First-principles data

crystal & symmetry & system & functional & remark & result & expt. \\
\hline
Zr$_6$GeBi$_2$ & #189 & P-62m order with 42% unlike pairs & TM & - & N(E) within ~0.4 eV of E$_F$ 0.614 states/eV per atom & - \\
Mn$_4$FeRu$_3$Ni$_4$Al$_4$ & #215 & - & DFT-r2SCAN & - & ρ 7.705 g cm⁻³; average nearest-neighbor distance 2.503 Å; length of lattice vector a 5.834 Å; ⟨d⟩ from the Al site to its 14 NNs 2.694 Å & - \\
Fe$_4$Pt$_5$Ni & #123 & at 1.5 GPa & PBEsol+DMFT & - & largest long-lived d-shell local moment in the paramagnetic state 2.648 μ_B; max. d-shell μ$_{inst}$ 2.861 μ_B & - \\
Ag2GeSTe2 & Cmc21 & - & DFT (LDA) & doubtful: it includes the strain energy of another functional's geometry & heat of formation 0.03 eV per atom & - \\
Cd5S3Se2 & Immm & - & vdW-DF-cx & - & N(E) within ~0.2 eV of E$_F$ 0.198 states/eV per atom & - \\
Au4Ga3Bi3 & P3m1 & -1% biaxial strain in the (0001) plane & DFT-PBEsol & - & N(E) within ~0.2 eV of E$_F$ 0.404 states/eV per atom; strain energy 1.371 meV atom⁻¹; avg. in-plane stress (+ = tension) -0.974 GPa & - \\
Mn$_3$Ge & #194 & at 4 GPa & DFT-r2SCAN & doubtful: the run may have ended in a false, metastable or unconverged electronic or spin state & V/N 11.9 Å^3/atom & - \\
Cs$_2$AgPbBr$_5$Cl & #107 & - & DFT-r2SCAN & - & length of lattice vector a 7.969 Å; unit cell dimension c 11.01 Å; ρ 4.825 g cm⁻³; average nearest-neighbor distance 2.967 Å & - \\
pyrite-type palladium diselenide & - & +3.6% shear strain between [110] and [001] & DFT-r2SCAN & - & average nearest-neighbor distance 2.462 Å; shortest center-to-vertex distance in the Pd coordination polyhedron 2.591 Å; largest Pd–ligand distance in the first coordination shell 2.646 Å & - \\
α-WB & I41/amd & +4.5% uniaxial strain along [100] & DFT-PBEsol & - & power reflection coefficient at 589 nm 61.17 %; 589 nm refractive index 3.446; Im(ñ) at 589 nm 3.967; 193 nm refractive index 2.181; Im(ñ) at 193 nm 2.574 & - \\
rutile vanadium(IV) oxide & #136 & +2.25% shear strain between [110] and [001] & DFT-r2SCAN & - & net magnetic moment μ 0.33 Bohr magnetons per atom & - \\
HfCr$_4$Ga$_3$ & #123 & - & DFT-r2SCAN & - & heat of formation 0.01 eV per atom & - \\
elemental nitrogen (N) & #71 & at 1.5 GPa & HSE06+D3 & - & V/N 17.4 Å^3/atom & - \\
CdAlF$_5$ & #71 & on the lattice of CuAlF5 & optB88-vdW & - & theoretical E$_{gap}$ 5.49 eV & - \\
Rb$_2$Ga$_2$As$_2$O & #12 & on the lattice of Rb2In2As2O & DFT-PBEsol & - & theoretical E$_{gap}$ 0.29 eV & - \\
Sc$_6$N & #162 & on the lattice of Sc6O & DFT-r2SCAN & - & average nearest-neighbor distance 2.221 Å; ⟨d⟩ from the N site to its 6 NNs 2.221 Å & - \\
Hf2WPt & P4/mmm & - & BEEF-vdW & - & bulk elastic modulus 179 GPa & - \\
InNbF5 & Imma & - & DFT-PBEsol & doubtful & unit cell dimension c 8.140 Å & - \\
La$_2$NiSn & #62 & - & DFT-PBEsol & - & bulk elastic modulus 57 GPa & - \\
SeTe & #12 & -2% biaxial strain in the (001) plane & MN12-SX & - & theoretical E$_{gap}$ 0.00 eV & unstrained Se0.5Te0.5 (alloy, P3121): optical gap 0.75 eV (approximate, nominal composition, optical absorption) \\
Fe$_2$NiAl$_3$ & #123 & - & DFT-r2SCAN & - & net magnetic moment μ 0.17 Bohr magnetons per atom & - \\
C$_{18}$H$_{14}$O$_2$Se$_2$ & #2 & +1.5% biaxial strain in the (010) plane & r2SCAN+D3(BJ) & doubtful & hole eff. mass (directional harmonic avg.) 1.695 m₀ & - \\
Co$_2$Ni$_3$Pt$_5$Cu$_6$ & #1 & P1 order with 59% unlike pairs & BEEF-vdW & doubtful: it includes the strain energy of another functional's geometry & heat of formation -0.02 eV per atom & - \\
Bi$_2$GeO$_5$ & #36 & -3% biaxial strain in the (001) plane & DFT-r2SCAN & - & V/N 14.0 Å^3/atom & unstrained Bi2GeO5 (Cmc21): volume 14.46 Å³/atom (diffraction) \\
Sc6S2OSe6 & Imm2 & -1.2% biaxial strain in the (001) plane & DFT-HSE06 & - & theoretical E$_{gap}$ 3.33 eV & - \\
1T-vanadium(IV) telluride & #164 & -1.5% biaxial strain in the (0001) plane & rev-vdW-DF2 & - & theoretical E$_{gap}$ 0.00 eV & - \\
ScPdNS & #123 & on the lattice of ScNiNS & mBEEF & - & theoretical E$_{gap}$ 0.00 eV & - \\
PdPtGe2S6 & Cm & - & r2SCAN+rVV10 & - & hole eff. mass (directional harmonic avg.) 1.365 m₀ & - \\
Nb$_3$Ru$_4$Al & #166 & - & DFT-HSE06 & - & V/N 14.9 Å^3/atom & - \\
NbMo & #221 & - & PET-OMat-S (machine-learned potential) & - & bulk elastic modulus 211 GPa & - \\
NdS3 & Cmcm & - & rev-vdW-DF2 & - & ρ 4.889 g cm⁻³; average nearest-neighbor distance 2.715 Å; length of lattice vector a 3.751 Å; b-axis lattice constant 23.22 Å; unit cell dimension c 3.751 Å; mean distance between the S site and its first-shell neighbors 2.769 Å & - \\
CdHgZnTe3 & I4mm & at 1 GPa & DFT-r2SCAN & - & N(E) within ~0.2 eV of E$_F$ 0.422 states/eV per atom & - \\